{"formula": "full-Heusler Ni2MnSb", "xc": "LDA", "volume [Å³ per atom]": 12.8, "experiment": "volume 13.50 Å³/atom (diffraction)"}